Calculated properties

With MS1, we obtain for Co3SiGe2 (space group P-3m1) a DOS within ~0.2 eV of E_F of 0.206 states/eV per atom, a near-E_F spin polarization of 28.46 % and a largest on-site spin moment of 0.948 μB.
Calculations on hexagonal Sr3Ta2O3S4 (space group P6_3, no. 173) with SevenNet-0 (machine-learned potential) yield a mean atomic volume of 21.3 Å^3/atom.
With GFN1-xTB (tight binding), we obtain for tetragonal zirconium monosulfide (space group P4/nmm, no. 129) (under biaxial strain of +3% in the (110) plane) a DOS within ~0.2 eV of E_F of 3.898 states/eV per atom, an average Fermi velocity of 0.739 10⁵ m/s and an average in-plane stress (tensile positive) of 2.097 GPa.
Experimentally, Ba3Sn5 (Cmcm) has a volume of 34.51 Å³/atom (diffraction). With PBEsol+D3, we obtain for Ba3Sn5 (space group Cmcm) a mean atomic volume of 33.1 Å^3/atom.
Calculations on tetragonal MoCo2Ti (space group I4/mmm, no. 139) (at p = 10 GPa) with WC yield a DOS within ~0.2 eV of E_F of 1.079 states/eV per atom and an average Fermi velocity of 3.452 10⁵ m/s.
With LDA, we obtain for monoclinic gallium dibromide (space group C2/m, no. 12) a G_VRH of 10.34 GPa, a VRH Young's modulus of 27.09 GPa, an energy relative to the Cm phase of -23.00 meV atom⁻¹ and a ν (Hill average) of 0.310.
With r2SCAN+D3(BJ), we obtain for monoclinic C14H18Ag2Cl4As2 (space group C2/m, no. 12) an average nearest-neighbor distance at the 2-coordinate As site of 1.874 Å.
With evGW0@r2SCAN, we obtain for triclinic C6H16O14 (space group P-1, no. 2) (at p = 2 GPa) a computed lowest direct band-gap energy E_dir of 8.699 eV.
With GFN1-xTB (tight binding), we obtain for monoclinic CdPb4Te2Se3 (space group Cm, no. 8) a mean atomic volume of 27.6 Å^3/atom.
With PBEsol, we obtain for tetragonal manganese disulfide (space group P4_2/mnm, no. 136) a magnetic moment per atom of 0.00 Bohr magnetons per atom.
With r2SCAN, we obtain for rhombohedral KGdTe2 (space group R-3m, no. 166) a largest on-site spin moment of 6.783 μB.
Calculations on IrAl2 (space group Fm-3m) (-2% uniaxial strain along [111]) with LDA yield a mean atomic volume of 16.3 Å^3/atom.
Calculations on orthorhombic Pb2MgZnSe4 (space group Pmmm, no. 47) with HSE06 yield a computed band gap of 0.00 eV.
Calculations on InGaSTe (space group R3m) with r2SCAN+D3(BJ) yield an a-axis length of 3.985 Å, a c-axis lattice parameter of 24.83 Å, a ρ of 5.021 g/cm³ and a mean nearest-neighbor separation of 2.588 Å.
With vdW-DF-cx, we obtain for Fe4Pd3Ni (space group I4/mmm) (+1.6% biaxial strain in the (001) plane) a magnetic moment per atom of 1.64 Bohr magnetons per atom.
With PBEsol, we obtain for chalcopyrite LiInS2 (space group I-42d) an electron effective mass m* of 0.29 mₑ.
With HSEsol, we obtain for trigonal KOsAlH6 (space group P312, no. 149) a computed band gap of 3.52 eV.
With WC, we obtain for SrAl2S4 (space group I422) a computed lowest direct band-gap energy E_dir of 3.895 eV.
Calculations on hexagonal vanadium digermanide (space group P6_222, no. 180) (under biaxial strain of +2% in the (0001) plane, other dimensions fixed) with r2SCAN yield a ΔE vs. the undeformed cell of 10.99 meV atom⁻¹ and an average in-plane stress (tensile positive) of 6.138 GPa.
With PBEsol+DMFT, we obtain for monoclinic CuTiS3 (space group P2_1/m, no. 11) a computed band gap of 0.00 eV.
Calculations on monoclinic Sn3Pb3STe5 (space group Cm, no. 8) (under biaxial strain of -1.6% in the (001) plane) with HSE06 yield a computed band gap of 0.54 eV.
With r2SCAN, we obtain for monoclinic Mg2Pt2Si3 (space group C2/m, no. 12) a DOS within ~0.2 eV of E_F of 0.271 states/eV per atom.
With HSE06, we obtain for LaPtSbO6 (space group P-31m) a mean atomic volume of 14.1 Å^3/atom.
With r2SCAN, we obtain for cubic YCr4Cu3O12 (space group Im-3, no. 204) (remark: doubtful) a bulk modulus B_0 of 239 GPa.
Calculations on orthorhombic LaAuSbBi (space group Pmm2, no. 25) (-3% uniaxial deformation along [001], cell otherwise fixed) with vdW-DF-C09 yield a DOS within ~0.2 eV of E_F of 0.357 states/eV per atom.
With PBEsol, we obtain for orthorhombic Hg2SiTe4 (space group Aem2, no. 39) a computed band gap of 0.00 eV.
With r2SCAN+rVV10, we obtain for trigonal MoTa2Se3Te3 (space group P3m1, no. 156) a formation energy of -0.54 eV/atom.
Calculations on tetragonal SnSi7 (space group I-42m, no. 121) with LDA (remark: without LO-TO splitting) yield a highest Γ-point phonon frequency of 509 cm⁻¹.
Calculations on Chevrel-phase NpMo6Se8 (space group R-3, no. 148) (under biaxial strain of +1% in the (0001) plane) with PBEsol yield a DOS within ~0.4 eV of E_F of 0.658 states/eV per atom, a near-E_F spin polarization of 58.53 %, a largest on-site spin moment of 3.717 μB, a ΔE vs. the undeformed cell of 1.550 meV atom⁻¹ and an average in-plane stress (tensile positive) of 1.296 GPa.
Calculations on TaCo (space group Pm-3m) (-2% biaxial strain in the (001) plane) with HSE06 (remark: not the ground state; doubtful) yield a mean atomic volume of 14.4 Å^3/atom.
Calculations on rhombohedral TlLi2BiCl6 (space group R-3, no. 148) with WC yield a computed lowest direct band-gap energy E_dir of 3.250 eV.
Experiment gives unstrained Bi2Se3 (R-3m) a band gap of 0.3 eV (298 K). Calculations on rhombohedral bismuth selenide (under uniaxial strain of -1% in the [11-20] direction) with LDA yield a computed lowest direct band-gap energy E_dir of 0.384 eV.